Computed values

Crystal  Symmetry  Case  Method  Result  lab value
BiFeO3  #221  -  LAK  average DOS within approximately ±0.2 eV of the Fermi level 0.197 states/eV per atom; spin polarisation of the electronic states near the Fermi level 4.92 %; largest atomic spin magnetic moment 4.196 Bohr magnetons  BiFeO3 (R3c): ordered moment 3.9 μB (for Fe, give or take 0.2, including the spin that spreads onto neighbouring oxygen, at 5 K, by inelastic neutron scattering, on a single crystal)
Fe7Ni  #12  under biaxial strain of -2% in the (001) plane  PET-OMat-S (machine-learned potential)  strain energy Es 9.386 meV per atom; mean biaxial stress (tension positive) -6.743 GPa  -
Li2PbMgAsPO8  P3  -  mBJ  computed band-gap energy 6.0 eV  -
ordered In0.5Ga0.25Al0.25N  #8  -  GW (G₀W₀@PBE)  computed direct gap Eg,dir 1.307 eV  -